Calculated properties

* tetragonal Al₅Sb₄As [I4̄]: DFT-PBE hole effective mass m_h* harmonically averaged over directions 0.175 mₑ
* Si8GeC7 [Pm]: GFN1-xTB (tight binding) atomic volume 13.0 Å³/atom
* rhombohedral Li₂ReCl₆ [R3̄]: MACE-MPA-0+D3(BJ) (machine-learned potential) C44 2.32 GPa
* TaNb2N3 [P-6m2], neutral Nb vacancy, 24-atom cell: DFT (LDA) average nearest-neighbor outward relaxation at the defect site 0.087 Å, largest displacement of a host atom 0.116 Å
* C11b MoSi₂(0 0 1) surface, 3.9 Å thick film: DFT (LDA) DOS near E_F (about ±0.2 eV) 1.124 states/eV per atom
* Cs2PbSnI5Cl [Pmmm]: DFT-PBE formation energy per atom -1.15 eV per atom
* trigonal BeZn₃S₃Se [P3m1], neutral Se on the S site (site 2 of 3), periodic cell with 32 atoms: DFT-PBE calculated largest E_g near the Fermi energy 2.098 eV, calculated HOMO-LUMO gap 2.098 eV
* CsCNO [Pnma], (100) surface, 3.9 Å film: HSE06@PBE IP 6.86 eV
* BAs [P-6m2], sheet, 3 layers: rev-vdW-DF2 electron affinity 4.37 eV
* Ge3Si3N8 [Imm2], neutral N vacancy (site 3 of 4), 28-atom cell: DFT-PBE (remark: doubtful) total magnetic moment per cell 0.374 Bohr magnetons, largest local spin magnetic moment μ_spin 0.065 Bohr magnetons
* triclinic Zn₂GaAl₃O₈ [P1], neutral Zn vacancy (site 1 of 2), periodic cell with 28 atoms: PBE0 calculated largest E_g near the Fermi energy 2.876 eV, calculated HOMO-LUMO gap 1.324 eV, total magnetic moment per cell 2 Bohr magnetons, largest local spin magnetic moment μ_spin 0.545 Bohr magnetons
* monoclinic Mg₅Cd(0 1 0) surface [C2/m], 9.5 Å thick film: DFT-PBE DOS near E_F (about ±0.2 eV) 0.453 states/eV per atom
* rhombohedral InGaPSb(112̄0) surface [R3m], 8.4 Å thick film: optB88-vdW (remark: doubtful: it includes the strain energy of another functional's geometry) surface energy 0.37 J/m2
* monoclinic SiGe [Cm], neutral Si vacancy (next to 2 Ge and 2 Si), Ge-rich limit, 30-atom supercell: PET-MAD-S 1.6 (machine-learned potential) E_form 3.36 eV
* rhombohedral GaLaO3 [R-3c]: MACE-MPA-0 (machine-learned potential) atomic volume 12.1 Å³/atom; vs experiment: volume 11.91 Å³/atom (diffraction)
* cubic Laves phase ZrZn₂, neutral B interstitial, Zr-rich limit, 24-atom supercell: DFT-PBEsol E_form 1.29 eV
* trigonal BaCd₂P₂(101̄1) surface [P3̄m1], 6.9 Å thick film: PBE+D4 electron affinity 2.51 eV
* triclinic CoNiCd₂Sb₈ [P1̄]: SevenNet-l3i5 (machine-learned potential) mixing enthalpy with respect to P21/c NiCdSb₄ and P21/c CoCdSb₄ -2.835 meV per atom
* monoclinic Sb₃GaSe₂S₂Te₂ [Cm]: vdW-DF-C09 (remark: doubtful: the cell and its end members may not have kept one structure) mixing enthalpy with respect to Cm Sb₃GaSe₄Te₂ and Cm Sb₃GaS₄Te₂ 17.49 meV per atom
* tetragonal Pb₃S₂Se(1 1 0) surface [I4/mmm], 9.0 Å thick film: MACE-MPA-0 (machine-learned potential) surface energy 0.23 J/m2
* CuAuTe [Cmcm], (010) surface, 4.4 Å film: DFT (LDA) (remark: doubtful: it includes the strain energy of another functional's geometry) surface energy 0.49 J/m2
* CuPt-ordered InAlP2 [R3m], (11-20) surface, 6.0 Å film: PBE0@PBE calculated band gap E_g 1.88 eV; vs experiment: In0.5Al0.5P (zincblende random alloy, F-43m): smallest direct gap 2.6 eV (film, low-temperature optical absorption)
* orthorhombic W₂S₃Se [Pmc2₁]: HSEsol calculated smallest direct gap 1.857 eV
* CdPb2Cl6 [P-31m]: DFT-PBEsol formation energy per atom -1.10 eV per atom